First-principles data

Na2LiGe3SeS5 [P-1] / HSEsol / calculated band gap 2.66 eV
Li2Zr3Sn3N [P6_3/mcm] / DFT (r2SCAN) / density 6.54 g/cm³ / energy above competing phases 24 meV/atom / cohesive energy 4.66 eV/atom / states at Fermi level 0.47 per eV per atom
SrCa(CO3)2 [Pmc21] / an estimate of Ce³⁺'s light (PBEsol ΔSCF and a learned potential's force constants, scaled to measurement) / estimated energy of Ce³⁺'s 5d-4f emission 3.53 eV
Mo2AlGe2 [P4/mbm] / DFT (r2SCAN) / magnetic moment 0.00 μB/atom